Calculated properties

Co₂Pt₃Cu (space group P4/mmm) was studied in EAM (force field), where its V/N equals 12.9 Å³/atom.
Within PET-MAD-S 1.6 (machine-learned potential), ordered Mg₀.₄Zn₀.₆S₀.₈Se₀.₂ (space group I4̄m2) is found to have a V/N of 21.4 Å³/atom.
Ca₃Cd₄ (space group Immm) was studied in r2SCAN, where its V/N equals 28.1 Å³/atom.
CuZnGaSe₃ (space group Cm) was studied in PET-MAD-S 1.6+D3(BJ) (machine-learned potential), where its V/N equals 21.8 Å³/atom.
ordered Al₃Te₂.₅Se₁.₅ (space group Pm) was studied in rev-vdW-DF2, where its V/N equals 25.5 Å³/atom.
Ti2NbCN2 (space group I4mm) was studied in r2SCAN+D3(BJ)-ATM, where its V/N equals 10.1 Å³/atom.
ordered Sr₀.₂₅Ca₀.₇₅Ag₂Al₂ (space group I4mm) was studied in PET-MAD-S 1.6 (machine-learned potential), where its V/N equals 21.1 Å³/atom.
Within MACE-MPA-0 (machine-learned potential), YbZnPb (space group P6₃mc) is found to have a V/N of 25.2 Å³/atom.
Mg₄Pt₄ZnIn₃ (space group P4̄3m) was studied in r2SCAN, where its V/N equals 20.4 Å³/atom.
Within PET-OMAD-S (machine-learned potential), CuPt₃Co₄O₈ (space group R3̄m) is found to have a V/N of 9.9 Å³/atom.
Within MACE-MPA-0 (machine-learned potential), ordered Mg₀.₅Zn₀.₅S (space group P3m1) is found to have a V/N of 21.7 Å³/atom.
Al₂CS (space group I4̄2d) was studied in HSE06, where its V/N equals 15.2 Å³/atom.
ZrInSn2 (space group P4/mmm) was studied in MACE-MPA-0 (machine-learned potential), where its V/N equals 23.9 Å³/atom.
Within r2SCAN, LaOH (space group R3̄m) is found to have a V/N of 15.7 Å³/atom.
Within SG4, thorutite (ThTi₂O₆) is found to have a V/N of 12.7 Å³/atom. In experiments on it, the volume is 12.84 Å³/atom (diffraction).
Within HISS+SOC, Fe2P-type Pt₂Ge is found to have a V/N of 15.1 Å³/atom.